Computed values

According to DFT-HSE06, O5 Si1 Sr3 (space group P4/ncc, #130) has a net spin moment of 0.00 μB per atom. According to DFT-r2SCAN, the (111) facet of TiIrPt2 intermetallic (space group P4/mmm, #123) has a surface energy γ of 2.26 J/m^2. At the DFT-r2SCAN level, CsAgHfSe3 (cesium silver hafnium selenide) (space group P2_1/m, #11) shows an electronic contribution to the dielectric constant from r2SCAN of 6.42. At the DFT-r2SCAN level, CaMgSi (calcium magnesium silicide) (space group P6_3/mmc, #194) shows a formation energy of -0.41 eV atom⁻¹. According to r2SCAN+rVV10, Gd3IrTe2 (gadolinium iridium telluride) (space group I4/mmm, #139) has a volume of 28.1 A^3/atom. According to r2SCAN+rVV10, Li2MoTe2 (space group R-3c) has a volume of 24.3 A^3/atom. According to DFT-r2SCAN, the (001) facet of HfGaAlSi (hafnium gallium aluminum silicide) (space group I-4m2, #119) has a surface energy γ of 1.38 J/m^2. At the DFT-r2SCAN level, the (101) facet of Ga2 P1 Sb1 (space group I-42d, #122) shows a surface energy γ of 0.88 J/m^2. At the r2SCAN+rVV10 level, HgGaSbTe (space group R3m) shows a volume of 31.3 A^3/atom. According to DFT-PBEsol, the (100) surface of CaPbGeO4 (space group Pnma) has an E_vac − E_VBM of 5.01 eV. At the DFT-r2SCAN level, Al1 La2 Lu1 O10 Si2 (space group P-1, #2) shows a density of 5.71 g/cm³, an energy relative to competing phases of 63 meV atom⁻¹ and a cohesive energy (E_coh) of 6.81 eV atom⁻¹. According to DFT-HSE06, Li3InGa2O6 (lithium indium gallium oxide) (space group C2/m, #12) has a calculated Eg of 5.11 eV. At the DFT-r2SCAN level, KSr2Si2PN6 (space group P21/c) shows a formation energy of -1.17 eV atom⁻¹. According to DFT-PBEsol, TaNb2N3 (tantalum niobium nitride) (space group P-6m2, #187) has a density of 10.62 g/cm³, an energy relative to competing phases of 4 meV atom⁻¹ and a density of states at the Fermi level of 0.09 per eV per atom. At the vdW-DF3-opt2 level, Tl2Pb2O3 (thallium lead oxide) (space group R-3m, #166) shows a formation energy of -0.88 eV atom⁻¹. According to DFT-PBEsol, As1 La6 S5 (space group C2/m, #12) has a γ (most stable face and termination) of 0.68 J/m^2 and a Φ (lowest-energy face, lowest-energy termination) of 2.40 eV. According to r2SCAN+rVV10, Cs1 Ga1 In2 Te3 Th3 (space group Cm, #8) has a net spin moment of 0.00 μB per atom. At the the study of doping limits (r2SCAN, against HSE06's band edges) level, SnGeO2F4 (space group P-1) shows an E_pin(p-type) − E_VBM of 2.26 eV and an n-type doping limit below the conduction band minimum of 0.24 eV. According to DFT-r2SCAN, the (211) facet of Zr2MnGe2 (zirconium manganese germanide) (space group P4/mbm, #127) has a surface energy γ of 1.54 J/m^2. At the r2SCAN+rVV10 level, HgWO4 (mercury tungsten oxide) (space group Pca2_1, #29) shows an incompressibility of 52 GPa. When HgWO4 (C2/c) is measured, the bulk modulus is 72.7 GPa (powder, high-pressure X-ray diffraction to 16 GPa). At the r2SCAN+rVV10 level, Ba7 Bi4 Ir1 O20 Rh3 Sr1 (space group P1, #1) shows an incompressibility of 91 GPa. According to HSE06+D3, As1 In4 P3 (space group I-42m, #121) has a calculated direct gap Eg^dir of 1.34 eV, a calculated band-gap energy (incl. SOC) of 1.28 eV, a density of 5.13 g/cm³ and an energy relative to competing phases of 4 meV atom⁻¹. At the DFT-r2SCAN level, KAl3Si2F18 (space group P-3m1) shows an incompressibility of 26 GPa. According to DFT-r2SCAN, ZrTa2 intermetallic (space group P6_3/mmc, #194) has a density of 12.51 g/cm³, an energy relative to competing phases of 62 meV atom⁻¹, a cohesive energy (E_coh) of 7.15 eV atom⁻¹ and a density of states at the Fermi level of 1.54 per eV per atom.